crystal, space group, case, theory, remark, result, experiment
In6GaN2Sb5, R3m, -, MACE-MPA-0 (machine-learned potential), without LO-TO splitting, top zone-centre optical mode 563 cm^-1, -
alpha-silver gallium oxide, R-3m, -, PBEsol, -, volume 12 Å^3/atom, "AgGaO2 (Pna21): volume = 13.59 Å³/atom (293 K, diffraction)"
Fe2GaC, P-6m2, -, HSE06, -, density of electronic states g(E) within roughly 0.4 eV on either side of the Fermi level 0.258 states/eV per atom; highest spin moment of any atom 1.963 Bohr magnetons, -
aluminum telluride (Al2Te3), I41md, uniaxially strained by +2.4% along [110], HSE06, -, calculated minimum direct band gap 2.521 eV; strain energy per atom 1.096 meV per atom; uniaxial stress σ (positive in tension) 0.443 GPa, "unstrained Al2Te3 (hexagonal, P63mc): band gap = 2.2 eV"
ZnCu4In, F-43m, at the lattice parameters of MgCu4In, vdW-DF-cx, -, calculated VBM–CBM gap 0.0 eV, -
Ir3Pd, Pmmn, -, PET-OMat-S (machine-learned potential), -, volume 15 Å^3/atom, -
PbSnSSe, Pmm2, -, rVV10, -, volume 28 Å^3/atom, -
WTlOCl4, C2/m, -, mBEEF, "doubtful: a missing or small moment may come from starting with too little spin, or none", density of electronic states g(E) within roughly 0.2 eV on either side of the Fermi level 0.851 states/eV per atom, -
Sc4CdCu2Zn, R-3m, +1.5% (0001) biaxial strain, BEEF-vdW, -, density of electronic states g(E) within roughly 0.2 eV on either side of the Fermi level 0.968 states/eV per atom, -
Co2Ni2Cu3, Imm2, -, r2SCAN, -, a 2.469 Å; b lattice parameter 3.645 Å; cell length c 17.15 Å; crystallographic density Dx 9.162 g/cc; average nearest-neighbour interatomic distance 2.441 Å; shortest center-to-vertex distance in the Cu coordination polyhedron 2.425 Å, -
KLuTe2, P63/mmc, -, CAM-B3LYP+SOC, without LO-TO splitting, top zone-centre optical mode 162 cm^-1, -
CdSnO2, Pmm2, -, rVV10, -, average electron effective mass 0.20 m₀, -
Pb4H6Cl10Si4, P-1, at 3 GPa, rVV10, -, lowest q = 0 optical phonon frequency ν_opt (minus sign if imaginary) 23.42 cm^-1, -
Cu3CS4, I-42m, -, r2SCAN, -, a 5.026 Å; cell length c 9.714 Å; crystallographic density Dx 4.478 g/cc; average nearest-neighbour interatomic distance 2.013 Å; shortest center-to-vertex distance in the S coordination polyhedron 1.860 Å; maximum first-shell bond length around sulfur 1.860 Å, -
Ta2Rh2In, I4/mmm, -, HSE06, -, volume 17 Å^3/atom, -
MnTiVO4, Cm, +1.6% (010) biaxial strain, PBEsol, -, volume 10 Å^3/atom, -
NbTa5Mo6, Immm, +3.6% shear deformation between [001] and [010], r2SCAN, -, average nearest-neighbour interatomic distance 2.737 Å; shortest center-to-vertex distance in the Mo coordination polyhedron 2.735 Å; maximum first-shell bond length around molybdenum 2.842 Å, -
SrPbMgH6, P3m1, +3.6% shear strain between [0001] and [1-100], mBJ, -, calculated VBM–CBM gap 2.5 eV, -
Sr3Li4Si2, C2/m, -, SG4, doubtful: it includes the strain energy of another functional's geometry, formation energy per atom -0.2 eV per atom, -
CdScAu, P-62m, -, PBEsol, without LO-TO splitting, top zone-centre optical mode 204 cm^-1, -
Ca3YNP2, Immm, "+1.5% uniaxial strain along [001], other dimensions held", GW (G₀W₀@HSE06), -, calculated minimum direct band gap 1.994 eV, -
SnZr2Se3Te2S, Cm, -, LDA, -, density of electronic states g(E) within roughly 0.2 eV on either side of the Fermi level 0.287 states/eV per atom, -
FeIr4Cd3, P4/mmm, -, HSE06, -, net magnetization 0.6 Bohr magnetons per atom, -
ZrWV2C4, C2/m, -, HSE06, -, density of electronic states g(E) within roughly 0.2 eV on either side of the Fermi level 0.319 states/eV per atom, -